Compound, Space group, System, Method, Result, expt.
NbO2, P21/c, -, r2SCAN meta-GGA, energy of the lowest non-ferromagnetic order relative to the ferromagnetic state -26.1 meV per magnetic atom, -
monoclinic TaNiYCaO6, P2_1, -, r2SCAN+U, net spin moment 0.00 μB per atom, -
orthorhombic Hf8N (021), Pnnm, -, r2SCAN meta-GGA, surface energy 2.24 J m⁻², -
monoclinic C3H3O3N3, C2/c, -, r2SCAN+rVV10, average volume per atom 9.5 A^3/atom, "volume 10.08 Å³/atom (293 K, diffraction)"
tetragonal Bi4Pb3Pt3 (103), P4/m, -, r2SCAN meta-GGA, surface energy 0.45 J m⁻², -
rhombohedral aluminum oxide (Al2O3), R-3, -, r2SCAN meta-GGA, mass density 3.86 g/cm3; ΔE vs. competing phases 86 meV atom⁻¹; E_coh 6.36 eV atom⁻¹, "Al2O3 (hexagonal, R-3c): density 4 g/cm³; Al2O3 (α, R-3c): cohesive energy 3052 kJ/mol (0 K, from formation enthalpies)"
wurtzite beryllium selenide, -, Se-site As, "the study of a defect (r2SCAN+rVV10, against HSE06's band edges, with one trapped carrier's self-interaction removed)", "energy of formation of the defect with the Fermi energy at the gap centre, in the growth limit that favours it 0.06 eV", -
BaYCuSe3, P21/m, interstitial H, "the study of a defect (r2SCAN, against HSE06's band edges)", "ΔE_form(H_i, q = +1) at the VBM 1.01 eV; energy of formation of the defect with the Fermi energy at the gap centre, in the growth limit that favours it 1.76 eV", -
orthorhombic ScFeSr2O5, Pmc2_1, -, r2SCAN+U, net spin moment 0.00 μB per atom, -
rhombohedral Cd3S2Cl2, R-3m, -, r2SCAN+rVV10, modulus of rigidity (G) 20 GPa; modulus of elasticity 51 GPa, -
tetragonal TaSnBaNaO6, P4/nmm, -, r2SCAN meta-GGA, average volume per atom 13.2 A^3/atom, -
orthorhombic Cu5Sb4Te5, Imm2, -, r2SCAN meta-GGA, mass density 6.10 g/cm3; ΔE vs. competing phases 45 meV atom⁻¹; E_coh 2.97 eV atom⁻¹; total DOS at the Fermi energy 0.25 per eV per atom, -
Ba3Sc4O9, R-3, (01-12) surface, r2SCAN meta-GGA, surface energy 0.93 J m⁻², -
orthorhombic InMgAsTe, Pmn2_1, -, r2SCAN+rVV10, bulk modulus B0 47 GPa, -
tetragonal Cu3La4LiO4Se4 (112), P-42m, -, r2SCAN meta-GGA, surface energy 0.63 J m⁻², -
trigonal Ta2Zn2Mg2O9, P-3c1, -, HSE06 hybrid DFT, average volume per atom 10.9 A^3/atom, -